Computed values

1. Pd3Si4 (No. 12): PBEsol volume 15.5 Å³/atom
2. ordered GaP0.75As0.25 (No. 121), fixed Ga4P3Sb cell: GLLB-SC calculated smallest direct gap 1.791 eV
3. ZrW2Se8 (No. 164): r2SCAN+D3(BJ) volume 28.9 Å³/atom
4. MgCd3Ti4Bi4 (No. 38): r2SCAN-L calculated band gap 0.00 eV
5. bismuthinite (Bi2S3) (No. 62), -2% strain applied along the [001] axis: rev-vdW-DF2 volume 24.7 Å³/atom [measured: unstrained Bi2S3 (Pnma): volume = 25.36 Å³/atom (diffraction)]
6. LiO2F (P42/ncm): rev-vdW-DF2 (remark: without LO-TO splitting) highest zone-center phonon 674 cm-1
7. Sr3IrO6 (No. 225), fixed Ba3IrO6 cell: HSE06 calculated band gap 1.52 eV
8. CoIrPt4 (No. 65): PBEsol volume 14.2 Å³/atom
9. Cu4PbSiS4Se2 (No. 8): TASK calculated band gap 0.00 eV
10. LaSc3As4Se4 (No. 6), +0.75% biaxial strain parallel to (010): r²SCAN energy relative to the unstrained cell 0.899 meV/atom, mean in-plane stress, positive in tension 0.959 GPa
11. Sc4BAs2 (No. 139): SCAN+rVV10 volume 19.5 Å³/atom
12. TaCo5Zn4 (No. 123), fixed TaPd5Zn4 cell: vdW-DF-cx density of states within about 0.2 eV of the Fermi level 1.472 states/eV per atom, spin polarisation near the Fermi level -59.71 %, largest spin moment on one atom 1.337 μB
13. Y3RuZn3Ge2 (No. 189): r²SCAN formation energy -0.66 eV/atom
14. Y2Fe2In (No. 65), +0.8% biaxial strain parallel to (010): r²SCAN volume 20.9 Å³/atom
15. CoIn3 (No. 136), -1.6% biaxial strain parallel to (100): r²SCAN calculated band gap 0.00 eV
16. SrVO2H (No. 123): GAM (remark: doubtful: it includes the strain energy of another functional's geometry) formation energy -1.60 eV/atom